{"formula": "chalcopyrite BeSiAs2", "sg": "I-42d", "xc": "PBEsol", "V/N [Å³/atom]": 18.7}
{"formula": "Ti4PAsBiSb", "sg": "P2/m", "xc": "MACE-MPA-0 (machine-learned potential)", "V/N [Å³/atom]": 19.1}
{"formula": "monoclinic TlLiCd3O4 (thallium lithium cadmium oxide)", "sg": "Cm, #8", "xc": "r²SCAN", "V/N [Å³/atom]": 15.2}
{"formula": "monoclinic MgCd2Se2Te", "sg": "Cm, #8", "xc": "PBEsol", "V/N [Å³/atom]": 29.6}
{"formula": "tetragonal Ba-Ga compound Ba5Ga", "sg": "P4/mmm, #123", "xc": "PBEsol", "V/N [Å³/atom]": 48.7}
{"formula": "Cu2GeSTe2", "sg": "Imm2", "case": "+3% uniaxial strain along [001]", "xc": "r2SCAN+D3(BJ)-ATM+SOC", "V/N [Å³/atom]": 23.6}
{"formula": "trigonal ZnCd2S3 (zinc cadmium sulfide)", "sg": "P-3m1, #164", "xc": "BEEF-vdW", "V/N [Å³/atom]": 19.8}
{"formula": "monoclinic La-Ag-Ga compound LaAg3Ga", "sg": "Cm, #8", "xc": "BEEF-vdW", "V/N [Å³/atom]": 22.4}
{"formula": "1T-HfS2", "sg": "P-3m1", "case": "at 4 GPa", "xc": "r2SCAN+rVV10", "V/N [Å³/atom]": 20.4}
{"formula": "rhombohedral CS14", "sg": "R-3m, #166", "case": "external pressure of 3 GPa", "xc": "HSE06+D3", "V/N [Å³/atom]": 22.2, "lab value": "CS14 (R-3m) at ambient pressure: volume 25.30 Å³/atom (diffraction)"}
{"formula": "orthorhombic TeSe3O8", "sg": "Ama2, #40", "case": "uniaxial [010] strain of -1%", "xc": "HSE06+D3(BJ)", "V/N [Å³/atom]": 14.6}
{"formula": "cubic Sr2ZrAlO6 (strontium zirconium aluminum oxide)", "sg": "Fm-3m, #225", "xc": "PET-OMAD-S (machine-learned potential)", "V/N [Å³/atom]": 12.3}
{"formula": "cubic Mg-Ag-Sn compound MgAgSn", "sg": "F-43m, #216", "xc": "r²SCAN", "V/N [Å³/atom]": 22.7}
{"formula": "monoclinic SnO2 (tin oxide)", "sg": "C2/m, #12", "xc": "PET-MAD-S 1.6 (machine-learned potential)", "V/N [Å³/atom]": 12.8, "lab value": "SnO2 (P42/mnm): volume 11.91 Å³/atom (diffraction)"}
{"formula": "orthorhombic Hf-Ti-Ru-Al compound Hf2TiRu3Al6", "sg": "Imm2, #44", "xc": "PBEsol", "V/N [Å³/atom]": 15.1}
{"formula": "Pb4CGe3", "sg": "P3m1", "xc": "PBEsol", "V/N [Å³/atom]": 26.6}
{"formula": "ilmenite ZnSnO3", "xc": "rigid-ion Morse (force field)", "V/N [Å³/atom]": 11.2}
{"formula": "Rb3WO3F3", "sg": "R3", "xc": "mBEEF", "V/N [Å³/atom]": 19.6}
{"formula": "Pd2AgZn", "sg": "Fm-3m", "case": "at 16 GPa", "xc": "PET-OMAD-S (machine-learned potential)", "V/N [Å³/atom]": 13.5}
{"formula": "rhombohedral CaRuPb2O6 (calcium ruthenium lead oxide)", "sg": "R-3, #148", "xc": "BLYP", "V/N [Å³/atom]": 14.7}
{"formula": "monoclinic Sr-Pt-Au compound Sr8PtAu", "sg": "C2/m, #12", "xc": "PET-OMat-S (machine-learned potential)", "V/N [Å³/atom]": 47.3}
{"formula": "orthorhombic ordered HgSe0.5Te0.5", "sg": "Pmc21, #26", "xc": "PBEsol", "remark": "doubtful", "V/N [Å³/atom]": 31.6}
{"formula": "Ni6GaAs", "sg": "P4/mmm", "xc": "PET-OMat-S (machine-learned potential)", "V/N [Å³/atom]": 11.4}
{"formula": "orthorhombic Ba-Au-Sn compound Ba2Au2Sn", "sg": "Immm, #71", "case": "+3% equibiaxial strain in (100)", "xc": "MACE-MPA-0 (machine-learned potential)", "V/N [Å³/atom]": 32.3}